How well do first-principles methods describe RbAmO2(CO3) (P63/mmc)?

Volume
- calculated, DFT-r2SCAN: 15.06 Å³/atom
- lab: 14.84 Å³/atom (diffraction)

Lattice constant c
- calculated, DFT-PBEsol: 10.75 Å
- lab: 10.46 Å

Lattice constant a
- calculated, DFT-PBEsol: 5.085 Å
- lab: 5.12 Å (diffraction)